{"formula": "ordered Cd0.375Mg0.625Se0.5Te0.5", "sg": "#160", "xc": "PET-OMat-S (machine-learned potential)", "ΔHf [eV atom⁻¹]": -0.9}
{"formula": "MnPt9Au2", "sg": "P4/mmm", "case": "-1.5% biaxial strain in the (100) plane", "xc": "PBEsol", "net spin moment [μB/atom]": 0.4}
{"formula": "Pt10FeNi", "sg": "#10", "xc": "PBEsol", "remark": "not the ground state", "ΔHf [eV atom⁻¹]": 0.0}
{"formula": "ordered Y3Sc0.5Ga0.5N4", "sg": "#10", "xc": "r2SCAN", "remark": "doubtful", "electron band mass [m_e]": 0.25}
{"formula": "TiCo6Al6", "sg": "#71", "xc": "PET-OMat-S (machine-learned potential)", "Hill shear modulus [GPa]": 62.73, "Young's modulus E in the Hill approximation [GPa]": 163.9, "Poisson's ratio from the Hill-averaged bulk and shear moduli": 0.306, "longitudinal wave velocity of the polycrystalline aggregate [km s⁻¹]": 6.350, "transverse sound velocity vt of the polycrystalline aggregate [km s⁻¹]": 3.354, "Debye temperature from elastic constants [K]": 475.9}
{"formula": "Br", "sg": "#14", "xc": "HSE06+D3(BJ)", "calculated smallest valence-to-conduction band gap at the same k-point [eV]": 2.314}
{"formula": "ordered In0.75Al0.25P0.5Sb0.5", "sg": "#156", "case": "-0.5% biaxial strain in the (10-10) plane", "xc": "PBEsol", "atomic volume [Å³/atom]": 28}
{"formula": "ScInAl2O6", "sg": "#8", "case": "on the lattice of InGaAl2O6", "xc": "r2SCAN", "average distance from each atom to its closest neighbor [Å]": 1.906, "avg. NN distance at the Sc site (4 neighbors) [Å]": 1.993}
{"formula": "MnGe", "sg": "#221", "xc": "r2SCAN", "remark": "doubtful: the cell is unstable against strain in DFT", "elastic tensor component C11 [GPa]": 3.39, "elastic tensor component C12 [GPa]": 94.28, "elastic tensor component C44 [GPa]": -67.24}
{"formula": "TaNiGe", "sg": "#44", "xc": "HSE06", "remark": "doubtful: it includes the strain energy of another functional's geometry", "ΔHf [eV atom⁻¹]": -0.4}
{"formula": "WTiCSi", "sg": "R3m", "xc": "LDA", "remark": "doubtful: it includes the strain energy of another functional's geometry", "ΔHf [eV atom⁻¹]": -0.4}
{"formula": "tetragonal InTe", "sg": "#140", "case": "+2.4% uniaxial strain along [001]", "xc": "LDA", "atomic volume [Å³/atom]": 29, "measured": "unstrained InTe (Fm-3m): volume 29.22 Å³/atom (diffraction)"}
{"formula": "Ru7Co", "sg": "#225", "case": "+1.6% biaxial strain in the (001) plane", "xc": "HSE06", "average DOS within approximately ±0.2 eV of the Fermi level [states/eV per atom]": 0.815, "ΔE vs. the undeformed cell [meV per atom]": 12.18, "avg. in-plane stress (+ = tension) [GPa]": 9.034}
{"formula": "FeCuC5N6O", "sg": "I4mm", "case": "+0.8% biaxial strain in the (110) plane", "xc": "WC", "net spin moment [μB/atom]": 0.1}
{"formula": "CsCdIrCl6", "sg": "#149", "xc": "HLE17", "calculated smallest valence-to-conduction band gap at the same k-point [eV]": 2.679}
{"formula": "ZnSe", "sg": "R-3m", "xc": "LAK", "calculated electronic band gap [eV]": 2.4, "measured": "ZnSe (F-43m): band gap 2.8 eV (bulk)"}
{"formula": "WPd2Se6", "sg": "C2/m", "xc": "r2SCAN+rVV10", "ΔHf [eV atom⁻¹]": -0.3}
{"formula": "Ta4V6PbSi", "sg": "#164", "xc": "LDA", "remark": "doubtful: it includes the strain energy of another functional's geometry", "ΔHf [eV atom⁻¹]": -0.1}
{"formula": "SeO2", "sg": "Pmc21", "case": "+0.75% biaxial strain in the (100) plane", "xc": "r2SCAN+D4", "threshold energy for strong absorption (10 per micrometer) [eV]": 4.601, "optical reflectance for 589 nm light [%]": 12.08, "real part of the complex refractive index at 589 nm": 2.066, "imaginary refractive index (589 nm)": 0.000, "real part of the complex refractive index at 193 nm": 2.156, "imaginary refractive index (193 nm)": 1.235, "measured": "unstrained SeO2 (P42/mbc): refractive index 1.76 (at 589 nm)"}
{"formula": "Zn2InSn2", "sg": "#139", "xc": "r2SCAN-L", "average DOS within approximately ±0.2 eV of the Fermi level [states/eV per atom]": 0.375}
{"formula": "ordered Zr0.25Ti0.75Si0.75Ge0.25", "sg": "#6", "xc": "PET-MAD-S 1.6 (machine-learned potential)", "ΔHf [eV atom⁻¹]": -0.8}
{"formula": "CsTiSe2", "sg": "#15", "case": "-3% biaxial strain in the (100) plane", "xc": "HSE06", "atomic volume [Å³/atom]": 35}
{"formula": "Ta2RhPt", "sg": "#65", "xc": "TM", "average DOS within approximately ±0.2 eV of the Fermi level [states/eV per atom]": 0.664, "mean Fermi speed [10⁵ m/s]": 5.783}
{"formula": "Ni3ZnO7", "sg": "R-3", "case": "-1% biaxial strain in the (0001) plane", "xc": "HSE06", "lattice parameter along the a axis [Å]": 7.272, "cell length c [Å]": 14.46, "volumetric mass density [g/cm3]": 5.319, "average distance from each atom to its closest neighbor [Å]": 1.834, "min. Zn–1NN distance [Å]": 1.947, "longest Zn bond length in the first coordination shell [Å]": 1.982}